Computed values

| Crystal | Space group | Case | expt. | Functional | Remark | Result |
|---|---|---|---|---|---|---|
| Sc6FeTe2 | P-62m, #189 | - | - | DFT-LDA | - | N(E) within ~0.2 eV of EF 1.021 states/eV per atom |
| platinum ditelluride | P-3m1, #164 | - | - | DFT-LDA | doubtful | mean Fermi velocity ⟨vF⟩ 5.480 10⁵ m/s |
| zinc selenate | Cmcm, #63 | - | a = 5.511, b = 8.11, c = 6.585 Å (powder, 302 K, on the paper's own axes) | GGA-PBE | - | a 5.558 Å; b-axis lattice constant 8.310 Å; c 6.726 Å; density 4.455 g/cm3; nearest-neighbor distance averaged over all atoms 1.735 Å |
| Ni8CAs | P4/mmm, #123 | - | - | GGA-PBEsol | - | density 7.425 g/cm3; nearest-neighbor distance averaged over all atoms 2.067 Å; a 3.998 Å; c 7.786 Å; ⟨d⟩ from the As site to its 6 NNs 2.056 Å |
| ordered Hf2Zr0.5Ti0.5SiO8 | P-4m2, #115 | - | - | PET-OMat-S (machine-learned potential) | - | stiffness matrix element C44 5.66 GPa; Poisson's ratio (Voigt–Reuss–Hill average) 0.419 |
| δ-WN | P-6m2 | - | volume = 10.23 Å³/atom (diffraction) | GGA-PBE | - | volume 10.4 A^3/atom |
| ordered Hg0.8Zn0.2Se | R3m, #160 | - | - | GGA-PBEsol | - | heat of formation -0.27 eV/atom |
| ScNbSe4 | P-6m2, #187 | ε_biax = -2.4% in the (0001) plane | - | PBE+D3(BJ) | - | a 3.373 Å; c 13.09 Å; density 5.845 g/cm3; nearest-neighbor distance averaged over all atoms 2.630 Å; minimum first-shell distance around Sc 2.675 Å; d_max from Sc to its first coordination shell 2.675 Å |
| ScBiTi2O6 | R3, #146 | - | - | MACE-MPA-0 (machine-learned potential) | - | volume 12.1 A^3/atom |
| La3Sb3V2O14 | P1, #1 | - | - | r2SCAN meta-GGA | - | max. atomic spin moment ms 2.610 Bohr magnetons |
| InAlO3 | Cm | - | - | revPBE+D3(BJ) | - | calculated VBM–CBM gap 2.17 eV |
| ordered Hf0.25Zr0.5Ti0.25O2 | C222, #21 | +0.8% uniaxial strain parallel to [001] | - | GGA-PBEsol | - | a 5.535 Å; b-axis lattice constant 10.37 Å; c 5.609 Å; density 5.540 g/cm3; nearest-neighbor distance averaged over all atoms 2.006 Å; minimum first-shell distance around Zr 2.034 Å |
| GeSnI4 | - | sheet | - | r2SCAN meta-GGA | - | conduction band minimum below the vacuum level 3.88 eV |
| TiCd | P4/nmm, #129 | - | volume = 18.88 Å³/atom (diffraction) | PET-OMat-S (machine-learned potential) | - | volume 19.3 A^3/atom |
| As4SeO | Pc, #7 | at 4 gigapascals | - | DFT-LDA | - | N(E) within ~0.4 eV of EF 0.302 states/eV per atom |
| zinc telluride | P6422, #181 | - | - | DFT-LDA | - | lowest zone-center optical phonon frequency (negative if imaginary) 43.63 1/cm |